Calculated properties

When Ta2AuZn (space group P4/mmm) is calculated with HSEsol, the calculated energy gap is 0.00 eV.
We ran DFT-r2SCAN on SbNO (space group Cc) (+0.5% biaxial strain in the (001) plane) and found that its total energy per atom referenced to zero strain is 0.088 meV atom⁻¹ and its average in-plane stress (σ$_{xx}$ + σ$_{yy}$)/2 (tensile > 0) is 0.149 GPa.
In the lab, NiB (Cmcm) shows a volume of 8.02 Å³/atom (diffraction). When nickel monoboride (NiB) (space group Cmcm) is calculated with DFT-PBEsol, the mean atomic volume is 7.8 Å³ per atom.
We ran DFT-r2SCAN on TaIrSi (space group F$\bar{4}$3m) and found that its calculated minimum direct energy gap is 1.757 eV.
When Pd4Ni (space group Immm) is calculated with rVV10, the calculated energy gap is 0.00 eV.
We ran DFT-r2SCAN on KRbTl$_{2}$O$_{2}$ (space group Cm) (-1.6% biaxial strain in the (010) plane) and found that its calculated energy gap is 1.56 eV.
When TaRh$_{2}$ (space group Cmcm) (-2.4% biaxial strain in the (010) plane) is calculated with DFT-r2SCAN, the maximum first-shell Ta–neighbour separation r$_{max}$ is 3.104 angstrom and the perpendicular strain ε$_{⊥}$ along the (010) normal is 2.796 %.
When rubidium orthovanadate (Rb$_{3}$VO$_{4}$) (space group I$\bar{4}$2m) (on the lattice of K3VO4) is calculated with LDA+U, the wavenumber of the lowest-lying optical phonon at the Brillouin zone centre (negative if imaginary) is -68.05 cm-1, the relative permittivity ε$_{r}$ (electronic contribution, averaged over directions) is 3.023, the orientationally averaged refractive index in the long-wavelength limit is 1.739 and the n$_{e}$ − n$_{o}$ is 0.001.